Calculated properties

With r2SCAN+rVV10, we obtain for IrSb2O5 (Cc) a formation enthalpy of -1.27 eV/atom.
Calculations on Bi2O3 (001) (P-42_1c) with r²SCAN yield a γ_surf of 0.39 J/m2.
Experiment gives LiAlSe2 (Pna21) a band gap of 3.6 eV (powder, optical band gap). With HSEsol, we obtain for LiAlSe2 (I-42d) a calculated band-gap energy of 3.80 eV.
Calculations on Ti3MoN5 (Pmma) with r²SCAN yield a formation enthalpy of -1.45 eV/atom.
With r²SCAN, we obtain for Ba3YInSb4 (Pna2_1) a magnetization M of 0.00 μ_B/atom.
With HSE06, we obtain for AlReO4 (C2/m) an atomic volume of 9.7 Å³/atom.
Calculations on Fe7O8(OH)4 (Cm) with r2SCAN+U+rVV10 yield an atomic volume of 10.4 Å³/atom.
With PBEsol, we obtain for MnFe2B (Pnma) an atomic volume of 9.2 Å³/atom.
Experimentally, Ca3N2 (Ia-3) has a formation enthalpy of -439.6 kJ/mol (298 K). Calculations on Ca3N2 (I4/m) with r²SCAN yield a formation enthalpy of -0.78 eV/atom.
Calculations on Sr3Y2P4 (C2/m) with r²SCAN yield a formation enthalpy of -1.48 eV/atom.
Calculations on LiCo2Al (Fm-3m) (nonmagnetic calculation) with r²SCAN yield a mass density of 5.77 g/cm³, a cohesive energy per atom of 3.59 eV/atom and a Fermi-level density of states of 1.239 per eV per atom.
Calculations on BaBiCuF7 (P2/c) with r²SCAN yield a formation enthalpy of -2.87 eV/atom.